| compound | space group | system | functional | K0 [GPa] | experiment |
|---|---|---|---|---|---|
| Cs2SnO3 | Cmcm | - | r2SCAN | 47 | - |
| MgTiW3N6 | P-31m | - | r2SCAN | 265 | - |
| PdF2-type magnesium difluoride | - | - | r2SCAN | 116 | bulk modulus 123 GPa (PdF2 type) |
| ScB6S4 | R-3 | - | r2SCAN | 109 | - |
| Co2GaSn2 | P-3m1 | NM calculation | r2SCAN | 133 | - |
| Hf2Ga3 | Fdd2 | - | r2SCAN | 129 | - |
| Ir3Ga2Sn2 | I4/mmm | - | r2SCAN | 112 | - |
| Li2Al3AsO8 | R-3m | - | r2SCAN | 160 | - |
| wurtzite CuI | P63mc | - | r2SCAN | 43 | CuI (F-43m): bulk modulus 36.6 GPa (powder, high-pressure neutron diffraction) |
| ReO3-type scandium(III) fluoride | - | - | r2SCAN | 99 | bulk modulus 61 GPa (290 K, neutron powder diffraction) |
| WB2P4 | P63mc | - | r2SCAN | 164 | - |
| Li2SrO2 | P-3m1 | - | r2SCAN | 85 | - |
| wurtzite zinc monosulfide | P63mc | - | r2SCAN | 78 | bulk modulus 76 GPa (single crystal) |
| GaAcO3 | Pm-3m | - | r2SCAN | 191 | - |
| cubic caesium lead fluoride | Pm-3m | - | r2SCAN | 46 | - |
| PON (phosphoryl nitride) | P32 | - | r2SCAN | 88 | PON (cristobalite-type, I-42d): bulk modulus 80 GPa (298 K, rough Birch-Murnaghan fit to all P-V data, including above the 12-20 GPa transition, synchrotron X-ray diffraction compression) |